Simulation summary

cubic ordered Sn0.125Si0.875 (space group No. 215), +1% (001) biaxial strain by revPBE => theoretical direct gap E_g,dir 0.224 eV
orthorhombic SiO2 (space group No. 46), under uniaxial strain of +1.5% in the [100] direction by DFT (PBEsol) => elastic strain energy 0.191 meV per atom, uniaxial stress (+ tensile, − compressive) 0.246 GPa
trigonal scandium yttrium aluminum nitride (ScYAlN3) (space group No. 156) by DFT (PBEsol) => elastic modulus C44 0.64 GPa
tetragonal lithium indium selenide (LiInSe2) (space group No. 140) by SCAN => conduction-band effective mass 0.23 m₀
rhombohedral ordered Ge1.5Si1.5N4 (space group No. 146) by PET-OMAD-S (machine-learned potential) => lowest ω_opt(Γ) (< 0 if imaginary) 166.6 cm-1
TlAlSSe (space group R3m), on the lattice of TlGaSSe by DFT (PBEsol) => average nearest-neighbour interatomic distance 2.679 Å, average Al-site bond length (6 nearest neighbors) 2.526 Å
orthorhombic hafnium tin oxide (Hf3SnO8) (space group No. 25) by HSE03 => theoretical direct gap E_g,dir 4.214 eV
CuPt-ordered GaP0.5As0.5 (space group No. 160) by DFT (PBEsol) => lowest ω_opt(Γ) (< 0 if imaginary) 68.63 cm-1
orthorhombic Hf3SiO4 (space group No. 44) by DFT (PBEsol) => volumetric mass density 10.74 g/cm³, average nearest-neighbour interatomic distance 2.196 Å, unit-cell parameter a 2.919 Å, b lattice parameter 12.59 Å, c-axis lattice parameter 5.279 Å, mean first-shell distance at the Hf site 2.202 Å
trigonal FePtNi intermetallic (space group No. 156) by DFT (PBE) => magnetization M 1.24 μB/atom
tetragonal Ga3AsSb2 (space group No. 119), (001)-plane biaxial strain: +3%, cell clamped out of plane by DFT-LDA (remark: doubtful) => elastic strain energy 18.47 meV per atom
cubic lead germanide (PbGe) (space group No. 216), in the unit cell of SnGe by DFT (PBEsol) => K_0 66 GPa
tetragonal ordered Zr0.5Ti0.5N (space group No. 123), under 3 GPa pressure by DFT (PBEsol) => cell volume per atom 10.6 A^3/atom
trigonal ordered MoSe0.5Te1.5 (space group No. 156), under uniaxial strain of +1% in the [11-20] direction by PBE+D3(BJ) => theoretical band-gap energy 0.43 eV
tetragonal chromium nitride (CrN) (space group No. 139) by PET-OMat-S (machine-learned potential) => K_0 197 GPa; vs expt.: CrN (Pnma): bulk modulus 243 GPa (zero-pressure modulus from compression)
corundum-type In2O3 by HSE06 hybrid DFT => theoretical direct gap E_g,dir 2.473 eV; vs expt.: In2O3 (cubic bixbyite, Ia-3): optical gap 3.75 eV
cubic AgInSn intermetallic (space group No. 216) by DFT (PBE) => heat of formation 0.10 eV atom⁻¹
rhombohedral TiNbRu4Al2 intermetallic (space group No. 166) by PET-OMat-S (machine-learned potential) => elastic modulus C44 97.01 GPa, Poisson's ratio (Voigt–Reuss–Hill average) 0.303, longitudinal sound velocity v_l (polycrystalline) 6.317 km/s, transverse elastic wave velocity in the polycrystal 3.360 km/s, θ_D^el 458.3 K
hexagonal manganese telluride (MnTe) (space group No. 194), +1.2% (0001) biaxial strain by DFT-LDA => cell volume per atom 21.8 A^3/atom; vs expt.: unstrained MnTe (Fm-3m): volume 26.73 Å³/atom (diffraction)
rhombohedral ordered InP0.75As0.25 (space group No. 166), (10-10)-plane biaxial strain: -2.4%, cell clamped out of plane by GFN1-xTB (tight binding) => elastic strain energy 17.24 meV per atom, mean in-plane normal stress in the tension-positive convention -6.247 GPa
tetragonal Hf2TiP2O (space group No. 139) by SevenNet-0 (machine-learned potential) => cell volume per atom 16.0 A^3/atom
monoclinic Sn6SSe5 (space group No. 10) by SevenNet-l3i5 (machine-learned potential) => heat of formation -0.43 eV atom⁻¹
Pb7S4Se3 (space group R-3m), R-3m order with 43% unlike pairs by DFT (PBEsol) => cell volume per atom 26.8 A^3/atom
hexagonal AlBNAs (space group No. 187), under 3 GPa pressure by PET-OMAD-S+D3(BJ) (machine-learned potential) (remark: without LO-TO splitting) => highest phonon wavenumber at q = 0 (without LO–TO splitting) 958 cm-1